Computed values

compound	space group	case	functional	remark	result	measured
Au3SbBi2	P3m1, no. 156	-	DFT (PBEsol)	-	volume 27 Å³ per atom	-
SnWO5	Pm, no. 6	biaxial ε∥ = +2.25%, (010) plane	DFT (r2SCAN)	doubtful	strain energy Es 12.28 meV per atom	-
Li2CrSe2	P-4m2, no. 115	-	MACE-MPA-0 (machine-learned potential)	-	lowest optical phonon frequency at Γ (imaginary shown as negative) 86.86 cm-1	-
Al2PAs	P3m1	-1% uniaxial strain along [0001]	DFT (PBEsol)	-	calculated electronic band gap 1.6 eV	-
Ti3V2N5	R-3m, no. 166	-	PET-OMAD-S (machine-learned potential)	-	bulk modulus B0 273 GPa	-
ordered Ta0.5Nb0.5P	Imm2, no. 44	-	DFT (PBEsol)	-	E_f -1.1 eV/atom	-
In2GaP3	I-4m2, no. 119	biaxial ε∥ = -1%, (001) plane	DFT (PBEsol)	-	unit-cell edge length a 4.005 Å; c lattice constant 17.44 Å; mass per unit volume 4.658 g/cm³; ⟨dNN⟩ 2.451 Å; shortest In–X distance (X in the first shell) 2.517 Å; largest In–ligand distance in the first coordination shell 2.525 Å	-
TeMoO6	-	isolated sheet, biaxial strain ε∥ = +1.5%	DFT (PBEsol)	-	⟨dNN⟩ 1.819 Å; separation of the outermost nuclei along the surface normal 6.248 Å; largest Te–ligand distance in the first coordination shell 2.002 Å	-
WMoS4	P-3m1	-	DFT-LDA	-	calculated electronic band gap 0.8 eV	WMoS4 (alloy, P63/mmc): band gap 1.4 eV (photoluminescence at ambient conditions)
ZrSnS3Se	P3m1	-1.2% biaxial strain in the (0001) plane	hybrid DFT (HSE06)	-	calculated electronic band gap 1.0 eV	-
ZrO2	Pca21	+1% biaxial strain in the (001) plane	DFT (PBEsol)	-	lowest optical phonon frequency at Γ (imaginary shown as negative) 121.9 cm-1	-
Mn6AlSi	Pm-3, no. 200	lattice parameters set to Mo6AlSi values	DFT (r2SCAN)	-	near-Fermi-level density of states (DOS, window half-width ≈ 0.2 eV) 0.619 states/eV per atom; electron spin polarization in an energy window around EF -48.81 %; maximum site-projected spin moment 3.774 μ_B	-
InBPAs	R3m	-	DFT (PBEsol)	-	lowest optical phonon frequency at Γ (imaginary shown as negative) 66.65 cm-1	-
Sr3O2Te	P-3m1, no. 164	-	HSE06@PBE	-	calculated electronic band gap 1.1 eV	-
B2 TiRh	Pm-3m	-	MACE-MPA-0 (machine-learned potential)	-	volume 15 Å³ per atom	TiRh (P4/mmm): volume 14.95 Å³/atom (diffraction)
Ga2Al2SnO8	C2/m	+2% uniaxial strain along [001]	DFT (PBE)	-	volume 11 Å³ per atom	-
beta-Li2SO4	P21/c, no. 14	-1% axial strain in the [010] direction	DFT (PBE)	-	strain energy Es 0.301 meV per atom; σ (uniaxial, tension positive) -0.565 GPa	-
FeO	Fm-3m	+4.5% uniaxial strain along [111], other dimensions held	DFT (r2SCAN)	-	near-Fermi-level density of states (DOS, window half-width ≈ 0.2 eV) 0.649 states/eV per atom; mean Fermi velocity ⟨vF⟩ 2.921 10⁵ m/s; electron spin polarization in an energy window around EF -99.68 %; maximum site-projected spin moment 3.684 μ_B	FeO (Fm-3m): ordered moment 4.03 μB (for Fe, for the composition Fe₀.₉₉O, at 8 K, by neutron diffraction, on a powder)
CoV2RuO6	R3	+2% biaxial strain in the (0001) plane	HSEsol	doubtful	maximum site-projected spin moment 1.826 μ_B	-
LiOH	P4/nmm, no. 129	-	MACE-MPA-0+D3(BJ) (machine-learned potential)	-	volume 9 Å³ per atom	volume 9.08 Å³/atom (diffraction)
Zn6WO8	Fm-3m, no. 225	-	PBE+U	-	volume 11 Å³ per atom	-
Ta2NbSbO10	Pm, no. 6	-	DFT (r2SCAN)	-	calculated minimum vertical band gap 2.272 eV	-
NaHZnP2O7	P-1, no. 2	-1.5% axial strain in the [100] direction	DFT (PBE)	-	unit-cell edge length a 6.490 Å; unit cell dimension b 6.675 Å; c lattice constant 6.905 Å; mass per unit volume 3.211 g/cm³; ⟨dNN⟩ 1.567 Å; shortest Na–X distance (X in the first shell) 2.372 Å	-
D019 V3Sn	-	at a pressure of 4 GPa	DFT (r2SCAN)	-	near-Fermi-level density of states (DOS, window half-width ≈ 0.2 eV) 1.148 states/eV per atom	-